At the revPBE0 level, wurtzite HgS [P63mc] shows a calculated smallest direct gap of 1.237 eV. When HgS (P3121) is measured, the band gap is 2.0 eV (red form).
According to HSE06, tetragonal Cs3RbS2 [P-4m2, No. 115] has a calculated smallest direct gap of 2.864 eV.
At the r²SCAN+D3(BJ) level, monoclinic ZrSSe [P2_1/m, No. 11] (ε_biax = -1.5% in the (100) plane) shows a calculated smallest direct gap of 0.950 eV.
At the GW (G₀W₀@r²SCAN) level, KLiMgSe2 [I-4m2] shows a calculated smallest direct gap of 4.509 eV.
At the HSE06 level, stannite copper zinc tin selenide shows a calculated smallest direct gap of 0.710 eV. In experiments on Cu2ZnSnSe4 (I-4), the band gap is 0.96 eV (300 K, direct, optical absorption).
At the r²SCAN level, rhombohedral LiCaTeI [R3m, No. 160] shows a calculated smallest direct gap of 3.545 eV.
At the optB88-vdW level, rhombohedral Al8As5Sb3 [R3m, No. 160] shows a calculated smallest direct gap of 0.665 eV.
At the HSE06 level, monoclinic Ga3AlN3Sb [Cm, No. 8] (ε_biax = -2.4% in the (001) plane) (remark: doubtful) shows a calculated smallest direct gap of 0.452 eV.
According to r²SCANh, tetragonal gallium mononitride (GaN) [P4_2/mnm, No. 136] has a calculated smallest direct gap of 3.047 eV. When GaN (hexagonal, P63mc) is measured, the band gap is 3.44 eV (298 K).
At the r²SCAN level, rutile tin(IV) oxide [P4_2/mnm, No. 136] (+1.5% (100) biaxial strain, out-of-plane dimension fixed) shows a calculated smallest direct gap of 1.409 eV. Experiment gives unstrained SnO2 (rutile, P42/mnm) a band gap of 3.5 eV.
According to LDA, tetragonal lithium gallium disulfide (LiGaS2) [P-4m2, No. 115] has a calculated smallest direct gap of 2.018 eV. As measured, LiGaS2 (Pna21) has a band gap of 3.93 eV (300 K, optical absorption).
According to r²SCAN, monoclinic CdAu2GeS2Se2 [C2, No. 5] has a calculated smallest direct gap of 1.429 eV.
According to HSE06, CsSnSbBr6 [P312] has a calculated smallest direct gap of 3.280 eV.
At the M06-HF level, cubic In7AlP8 [F-43m, No. 216] shows a calculated smallest direct gap of 6.013 eV.
At the HSE06 level, tetragonal ScNaF4 [P4/mmm, No. 123] shows a calculated smallest direct gap of 7.942 eV.
At the DSH level, trigonal CsZnInF6 [P312, No. 149] shows a calculated smallest direct gap of 11.29 eV.